Calculated properties

Formula  Space group  Case  experiment  Method  Remark  Result
K2Mo2O7  P-1  -  -  revPBE  it relaxed far from the starting structure  high-frequency dielectric constant ε∞ 2.85
tetragonal rutile SnO2  -  on the r2SCAN structure  band gap = 3.6 eV (tetragonal)  TASK  -  computed bandgap energy 2.66 eV
CrB  Cmcm  -  -  vdW-DF3-opt2  -  local spin moment on Cr 0.00 Bohr magnetons
Ba2GdNbO6  I4/m  -  -  PBE0  -  magnetic moment 0.70 μ_B/atom
KAl3(SO4)2(OH)6  R-3m  -  -  LDA, Reuss's bound, as under hydrostatic pressure  -  bulk elastic modulus 73 GPa
zinc-blende InP  F-43m  -  zone-centre TO phonon = 304 cm⁻¹ (300 K, Raman)  PBE0  -  frequency of the q = 0 transverse optical mode 302 cm⁻¹
TiBe12  I4/mmm  -  shear modulus = 128 GPa (D2b), Young's modulus = 294.9 GPa (polycrystal, nanoindentation), Poisson's ratio = 0.099 (D2b)  r2SCAN+D3  -  shear modulus of a randomly oriented polycrystal 153 GPa; aggregate Young's modulus 333 GPa; polycrystalline Poisson's ratio ν 0.0866; stiffness matrix element C11 390 GPa; stiffness matrix element C12 -7.1 GPa; stiffness matrix element C13 28.9 GPa
AlAs  -  -  electronic permittivity = 8.16 (300 K)  r2SCAN  -  high-frequency dielectric constant ε∞ 8.11
scheelite-type CaMoO4  I41/a  on the r2SCAN structure  band gap = 4.76 eV (single crystal, optical absorption edge)  HSE06  -  computed direct band gap 4.88 eV
antifluorite Mg2Si  -  -  a = 6.34 Å (300 K)  optB86b-vdW  -  a 6.341 Å
Th2Se5  Pbcn  -  a = 7.922, b = 10.716, c = 7.938 Å (diffraction, on the paper's own axes)  MS2  -  a 7.937 Å; unit-cell edge length b 10.676 Å; unit-cell edge length c 7.938 Å
EuCdGeSe4  Ama2  -  -  revPBE  -  formation energy per atom -0.85 eV per atom